Calculated properties

- MgZn4S4Te (I-4m2, tetragonal): GGA-PBEsol mean electron effective mass 0.16 electron masses
- BaAuSn (P63/mmc, hexagonal): SG4 calculated band gap 0.00 eV
- In4Bi (P-3m1): DFT-LDA formation energy 0.03 eV per atom
- Sc8Fe3RuPd4 (I4/mmm, tetragonal), 3 GPa: GGA-PBEsol density of states within about 0.4 eV of the Fermi level 0.437 states/eV per atom
- beta-tin monosulfide (Cmcm, orthorhombic), +1.6% [010] uniaxial strain: r2SCAN+rVV10 median energy of the optical transitions 2.911 eV, energy relative to the unstrained cell 0.832 meV/atom, uniaxial stress, positive in tension 0.738 GPa
- In2ZrCl6 (P-31m), at 6 GPa: HSE06 hybrid DFT calculated band gap 1.70 eV
- KBaP (F-43m, cubic): GGA-PBEsol bulk modulus 27 GPa
- Pd7Ni2Sn2Sb (P-3m1), at 8 GPa: PET-MAD-S 1.6 (machine-learned potential) volume 14.8 Å³ per atom
- CaBaP2Te3Se3 (P1, triclinic): HSE06+D3 calculated band gap 2.04 eV
- pyrite-type GeN2 (Pa-3, cubic), -3% [111] uniaxial strain: GGA-PBEsol (remark: doubtful) hole mass (harmonic mean over directions) 0.488 m_e
- Na2SiMoN4 (I-4, tetragonal), +3% equibiaxial strain in (001): HSE06 hybrid DFT strain normal to the (001) plane -3.086 %
- HfPtGe (P-62m): vdW-DF2 formation energy -0.62 eV per atom
- cubic CaSiO3 perovskite (Pm-3m), -1.5% biaxial strain in the (001) plane: AM05 energy relative to the unstrained cell 5.450 meV/atom, mean in-plane stress, positive in tension -6.422 GPa
- Co2Pt5Ir3Si5 (R3m, rhombohedral): PET-OMat-S (machine-learned potential) elastic constant C11 149.4 GPa, elastic constant C12 131.7 GPa, elastic constant C13 146.7 GPa, elastic constant C33 202.2 GPa, elastic constant C44 -1.01 GPa
- PdGaF6 (P-1, triclinic): PET-MAD-S 1.6 (machine-learned potential) volume 12.1 Å³ per atom
- RbGaHf2O6 (P4/mmm, tetragonal), 7.5 GPa: HSE06@PBE calculated band gap 3.39 eV
- GePb6C6Sn (R3m): LAK density of states within about 0.4 eV of the Fermi level 0.249 states/eV per atom
- PbH3Cl (Cmc21, orthorhombic), 1 GPa: HLE17 mean electron effective mass 0.59 electron masses
- AlHfTaO6 (P42nm), on the lattice of AlGeTaO6: evGW@r2SCAN calculated band gap 5.32 eV
- fluorite-type tin dioxide: r2SCAN meta-GGA density 7.648 g/cm³, mean distance to the nearest neighbour 2.199 Å, lattice constant a 5.077 Å, mean distance from the Sn site to its 8 nearest neighbours 2.199 Å [observed: SnO2 (cassiterite, P42/mnm): density = 6.992 g/cm³ (X-ray density)]
- Fe5Co3Ni6 (Cm): EAM (force field) bulk modulus 147 GPa
- Mg2RhAl (P63/mmc, hexagonal): HSE06 hybrid DFT volume 17.4 Å³ per atom
- Ca2GeP2 (Cmc21, orthorhombic): HSE06 hybrid DFT lattice constant a 3.801 Å, lattice constant b 19.09 Å, lattice constant c 6.208 Å, density 3.166 g/cm³, mean distance to the nearest neighbour 2.591 Å
- TiMoVO6 (P-31c, trigonal), lattice fixed to that of TiMoTaO6: TASK largest spin moment on one atom 1.806 μB
- Fe9Ge (C2/m, monoclinic), +0.8% [001] uniaxial strain: GGA-PBEsol lattice constant a 11.94 Å, lattice constant b 3.972 Å, lattice constant c 4.918 Å, density 8.513 g/cm³, mean distance to the nearest neighbour 2.416 Å, shortest distance from Fe to its first shell of neighbours 2.405 Å [observed: unstrained Fe0.9Ge0.1 (α solid solution, Im-3m): density = 7.97 g/cm³ (heat treated at 1000 C)]
- Ru2As2TeSe (P-1), on the lattice of Fe2As2TeSe: r2SCAN+rVV10 mean electron effective mass 0.78 electron masses
- CdMnOS (P4/nmm, tetragonal): r2SCAN meta-GGA (remark: not the ground state) volume 17.4 Å³ per atom
- ilmenite nickel titanate (R-3, rhombohedral): GGA-PBEsol density 5.240 g/cm³, mean distance to the nearest neighbour 1.900 Å, lattice constant a 4.999 Å, lattice constant c 13.58 Å, mean distance from the Ni site to its 4 nearest neighbours 2.022 Å [observed: density = 5 g/cm³ (hexagonal, 298 K), a = 5.028, c = 13.812 Å (powder, X-ray diffraction)]
- LiNGeO (R-3, rhombohedral): MACE-MPA-0 (machine-learned potential) (remark: without LO-TO splitting) highest zone-center phonon frequency 757 cm⁻¹
- NbAl8 (I4/mmm): MS0 density of states within about 0.2 eV of the Fermi level 0.553 states/eV per atom
- C6H8FNS2 (P41, tetragonal): r2SCAN+D3(BJ) volume 9.7 Å³ per atom
- CeAs5 (P21/m): GGA-PBEsol volume 21.5 Å³ per atom